First-principles data

[DFT (PBEsol)] InGa₃PAs₃ in #6, uniaxially strained by -0.75% along [010]: mean atomic volume = 23.2 Å³ per atom
[PET-OMat-S (machine-learned potential)] TiMoN2 in P63/mmc, -3% biaxial strain in the (0001) plane: lowest zone-centre optic mode frequency (negative when imaginary) = 133.9 1/cm
[DFT-LDA] RbNaO8Br2 in R3m (remark: doubtful): hole conductivity effective mass (directional harmonic mean) = 2.018 m₀
[DFT (PBE)] Ga2SiO5 in Pnma, -3% biaxial strain in the (010) plane: unit-cell edge length a = 7.783 Å, length of lattice vector b = 6.111 Å, cell parameter along the c axis = 7.571 Å, ρ = 4.566 g cm⁻³, average nearest-neighbor distance = 1.714 Å, shortest Ga nearest-neighbour distance = 1.795 Å
[rev-vdW-DF2] Sn₃ZnO₄ in #160: mean atomic volume = 17.0 Å³ per atom
[r2SCAN meta-GGA] GeSc₂SeTe₃ in #44, uniaxially strained by +0.8% along [010] (remark: doubtful): largest Ge–ligand distance in the first coordination shell = 3.138 Å
[MACE-MPA-0 (machine-learned potential)] YGaAl2N4 in Pmmm: lowest zone-centre optic mode frequency (negative when imaginary) = -255.4 1/cm
[DFT-LDA] ZrHf₃O₈ in #10: bulk modulus B = 238 GPa
[DFT (PBE)] TaVMoSi₆ in #3, -1.2% biaxial strain parallel to (001): largest Si–ligand distance in the first coordination shell = 3.244 Å, strain perpendicular to the (001) plane = 0.621 %
[DFT (PBE)] NaCl-type cadmium telluride (remark: without LO-TO splitting): highest optical phonon frequency at Γ = 71 1/cm; vs measured: CdTe (F-43m): highest zone-centre phonon = 141 cm⁻¹ (Raman scattering)
[r2SCAN meta-GGA] Pb2HgS2Te in P3m1 (remark: without LO-TO splitting): highest optical phonon frequency at Γ = 229 1/cm
[PET-OMat-S (machine-learned potential)] CdTiN₂ in #166, +0.8% biaxial strain parallel to (0001): mean atomic volume = 11.7 Å³ per atom
[DFT-LDA] CuZnAlAs₂ in #47: total DOS at the Fermi energy = 0.470 states/eV per atom
[PET-OMat-S (machine-learned potential)] Pb₃S₂Te in #139, uniaxially strained by -1% along [001]: E(ε) − E(0) = 1.063 meV per atom, uniaxial stress (tension positive) = -1.138 GPa
[HSE06@PBE] WMoS₄ in #164, +0.5% biaxial strain parallel to (0001): computed band gap Eg = 1.27 eV; vs measured: unstrained WMoS4 (alloy, P63/mmc): band gap = 1.4 eV (photoluminescence at ambient conditions)
[SCAN] K₃MoBr₆ in #225: max. atomic spin moment ms = 2.469 μ_B